First-principles data

Crystal & Space group & System & Method & Calculated E_g [eV] & experimental value \\
\hline
InGaZnO4 & R3m & +3% shear strain between [0001] and [11-20] & PBEsol & 1.20 & unstrained InGaZnO4 (R-3m): band gap 3.27 eV (powder, optical gap) \\
beryllium sulphide & P-3m1, #164 & - & r²SCAN+D3(BJ) & 4.02 & BeS (F-43m): band gap 5.5 eV \\
CdSiP2 & I-42d & - & evGW0@r²SCAN & 1.94 & band gap 2.1 eV (chalcopyrite, 77 K, pseudodirect) \\
VRu2Zn & P4/mmm, #123 & - & HSE03 & 0.00 & - \\
Cs2TlGaCl6 & Fm-3m & - & BEEF-vdW & 2.62 & - \\
Zn5S4Te & R3m & at 4.5 GPa & GW (G0W0@r²SCAN) & 1.54 & - \\
pseudobrookite-type aluminium titanate & - & uniaxial [010] strain of +2.4% & B1WC & 4.55 & - \\
Zn3Ag3Al2 & P-62m & - & HSE06 & 0.00 & - \\